First-principles data

Mn3Co6Ga2Sn (P-3m1), uniaxially strained by -1.2% along [0001] by PBEsol -> volume 11.7 Å^3/atom
Al2PAs (P3m1) by GFN1-xTB (tight binding) -> volume 21.4 Å^3/atom
GeSi3 (R3m), at 4 GPa by PET-OMAD-S (machine-learned potential) -> volume 19.7 Å^3/atom
tetragonal MoB by MACE-MPA-0 (machine-learned potential) -> volume 10.4 Å^3/atom; vs observed: volume = 10.23 Å³/atom (diffraction)